| Crystal | Space group | System | Functional | Result | measured |
|---|---|---|---|---|---|
| sodium lithium actinium phosphide NaLi₂AcP₂ | P3̄m1 | uniaxial ε_[0001] = +1.6%, ε⊥ = 0 | HSE12 | onset of strong absorption (10 per μm) 2.287 eV; reflectance at 589 nm 30.71 %; refractive index at 589 nm 3.481; extinction coefficient at 589 nm 0.131; refractive index at 193 nm 2.155; extinction coefficient at 193 nm 2.642 | - |
| platinum tin niobium sulfide PtSn₂Nb₂S₁₀ | P3̄m1 | under an applied pressure of 4 GPa | r²SCAN+rVV10 | density of states within about 0.4 eV of the Fermi level 0.249 states/eV per atom | - |
| intermetallic CaMg₂Pt | Cmcm | - | SevenNet-l3i5 (machine-learned potential) | volume 23 Å³/atom | - |
| vanadium chromium ruthenium nitride V₂CrRuN₄ | P3m1 | -2.4% uniaxial strain parallel to [11̄00] | PET-OMAD-S (machine-learned potential) | energy relative to the unstrained cell 6.794 meV/atom; uniaxial stress, positive in tension -11.10 GPa | - |
| Mg₂AgO₆I | R3 | R3 configuration, 100% heteroatomic pairs | r2SCAN meta-GGA | volume 12 Å³/atom | - |
| strontium chromium selenide SrCr₄Se₈ | R3̄m | FM state | DFT (PBEsol) | calculated band gap 0.0 eV | - |
| coesite (silica) | C2/c | (010)-plane biaxial strain: +1.6%, cell clamped out of plane | HSE06 hybrid DFT | calculated smallest direct gap 7.577 eV; energy relative to the unstrained cell 5.057 meV/atom; mean in-plane stress, positive in tension 4.683 GPa | unstrained SiO2 (P42/mnm): optical gap = 8.75 eV (single crystal, 290 K, optical absorption threshold) |
| lanthanum gold silicide LaAu₂Si₂ | P4/nmm | in the UAu₂Si₂ lattice | BEEF-vdW | density of states within about 0.2 eV of the Fermi level 0.306 states/eV per atom | - |